Calculated properties

HSE06 gives LiZnSb (F-43m) a theoretical direct gap Eg^dir of 1.60 eV.
HSE06 gives Li3AuO (Pm-3m) a theoretical direct gap Eg^dir of 1.09 eV.
HSE06 predicts that KBaIrH6 (F-43m) has a theoretical direct gap Eg^dir of 4.48 eV.
HSE06+D3 gives YSbBr3Cl3 (R3) a theoretical direct gap Eg^dir of 4.29 eV, a density ρ of 3.74 g/cc and a decomposition energy ΔEd (compound minus competing phases) of 66 meV atom⁻¹.
HSE06 predicts that Hg2SnF6 (I4/mmm) has a theoretical direct gap Eg^dir of 2.81 eV.
HSE06 predicts that dolomite-type barium titanium borate has a theoretical direct gap Eg^dir of 4.37 eV and a density ρ of 4.16 g/cc.
HSE06 predicts that SrPb(CO3)2 (Cm) has a theoretical direct gap Eg^dir of 5.65 eV and a theoretical band gap with SOC of 4.96 eV.
HSE06 gives calcite-type InBO3 (R-3c) a theoretical direct gap Eg^dir of 5.28 eV.
HSE06 predicts that Ga4GeSiS4 (R3m) has a theoretical direct gap Eg^dir of 1.29 eV.
When BaAl(BO3)F2 (P-62c) is measured, the optical gap is 7.52 eV (UV absorption edge). HSE06 predicts that BaAl(BO3)F2 (P63/m) has a theoretical direct gap Eg^dir of 8.52 eV.
Measurements on Cu2ZnSnSe4 (I-4) find a band gap of 0.95 eV (tetragonal (kesterite or stannite), 300 K, spectroscopic ellipsometry). HSE06 predicts that kesterite copper zinc tin selenide (I-4) has a theoretical direct gap Eg^dir of 0.78 eV.
HSE06 predicts that PbHg2Br3Cl3 (R3) has a theoretical direct gap Eg^dir of 3.45 eV.